Simulation summary

At the LDA level, cubic strontium titanium oxide shows a formation energy per atom of -3.68 eV per atom. Measurements on it find a formation enthalpy of -1671 kJ/mol, or -3.463 eV/atom (298 K, Kubaschewski's thermochemical tables). At the PET-OMat-S (machine-learned potential) level, NiAuCu3In (space group P3m1) shows a formation energy per atom of 0.02 eV per atom. At the r2SCAN level, Zn₂Hg₂SSe₃ (space group R3m, rhombohedral) shows a formation energy per atom of -0.50 eV per atom. According to RPA@PBEsol, AgNb₂ (space group I4/mmm, tetragonal) (remark: doubtful: it includes the strain energy of another functional's geometry) has a formation energy per atom of 0.13 eV per atom. At the r2SCAN level, Ga₂In₃BAs₆ (space group P3m1, trigonal) shows a formation energy per atom of -0.18 eV per atom. At the HSE06 level, Cu₇Ru₃ (space group Cm, monoclinic) (remark: doubtful: it includes the strain energy of another functional's geometry) shows a formation energy per atom of 0.23 eV per atom. At the PBEsol level, Mg5S2SeTe2 (space group C2/m) shows a formation energy per atom of -1.12 eV per atom. At the MS-PBEl level, NiPtMoNb (space group Pmmm, orthorhombic) (remark: doubtful: it includes the strain energy of another functional's geometry) shows a formation energy per atom of -0.34 eV per atom.